β-Mg2Si by vdW-DF2 → unit-cell parameter a 6.408 Å [observed: a = 6.403 Å (cubic)]
zinc-blende GaP (space group F-43m) by r²SCAN0 → highest zone-centre mode frequency (LO/TO splitting included) 412 cm-1, LO phonon frequency at Γ 412 cm-1 [observed: zone-centre LO phonon = 402 cm⁻¹ (300 K)]
W5B21 (space group P6_3/m) by r²SCAN0 (remark: perhaps far from converged in the k-mesh) → shear modulus (isotropic average) 274 GPa, polycrystalline Young's modulus E 634 GPa, ν_iso 0.159
TiP-type MoC by revTPSS → volume per atom 10.3 Å3/atom
ZnIn2Te4 (space group I-4), at the r2SCAN+rVV10 geometry by LC-ωPBE → calculated smallest direct band-gap energy E_g,dir 5.98 eV [observed: smallest direct gap = 1.87 eV (reflectivity)]
monoclinic CuF2 by LAK → volume per atom 11.7 Å3/atom [observed: volume = 11.45 Å³/atom (diffraction)]
MnWO4 (space group P2/c) by RPBE (remark: the highest polar mode's) → zone-center TO phonon frequency 785 cm-1
YB6 (space group Pm-3m) by optB86b-vdW → unit-cell parameter a 4.094 Å [observed: a = 4.103 Å (polycrystal)]